Within HSE06, Pb2NiWO6 (space group Fm-3m) (-2% uniaxial strain along [001]) is found to have a maximum site-projected spin moment of 1.742 μB.
As measured, unstrained YIr2 (Fd-3m) has a volume of 17.58 Å³/atom (diffraction). Within PET-MAD-S 1.6 (machine-learned potential), C15 YIr2 (space group Fd-3m) (under biaxial strain of +0.5% in the (001) plane) is found to have a volume per atom of 18.0 Å³ per atom.